DFT results

Al₂SeS, atomically thin sheet, in-plane ε_xx = ε_yy = +2% by PET-OMat-S (machine-learned potential) (remark: without LO-TO splitting) => highest zone-center phonon frequency 445 cm⁻¹
Ga₃AlAs₄ [P4̄m2], biaxially strained by -1% in the (001) plane by GGA-PBEsol (remark: without LO-TO splitting) => highest zone-center phonon frequency 382 cm⁻¹
SiGe [P3m1], pressure: 4 GPa by GFN1-xTB (tight binding) (remark: without LO-TO splitting) => highest zone-center phonon frequency 476 cm⁻¹ [experiment: Si0.5Ge0.5 (diamond-type random alloy, Fd-3m): highest zone-centre phonon 490 cm⁻¹ (film, 300 K, Raman scattering)]
In₂Ga₂SSe₃ [P3m1] by PET-OMat-S+D3(BJ) (machine-learned potential) (remark: without LO-TO splitting) => highest zone-center phonon frequency 288 cm⁻¹
CsCaBr₂I [Pmma] by MACE-MPA-0 (machine-learned potential) (remark: without LO-TO splitting) => highest zone-center phonon frequency 183 cm⁻¹
CuAu-I-type PdMn by CHGNet 0.3.0 (machine-learned potential) (remark: not the ground state; doubtful: it relaxed to a cell whose proportions differ from the given one's by over 8%; without LO-TO splitting) => highest zone-center phonon frequency 136 cm⁻¹
RuV₃O₈ [Cmmm] by PET-OMat-S (machine-learned potential) (remark: doubtful: it relaxed to a cell whose proportions differ from the given one's by over 8%; without LO-TO splitting) => highest zone-center phonon frequency 768 cm⁻¹
AuZn₂ [I4/mmm], under uniaxial strain of +0.75% in the [110] direction by PET-MAD-S 1.6 (machine-learned potential) (remark: without LO-TO splitting) => highest zone-center phonon frequency 171 cm⁻¹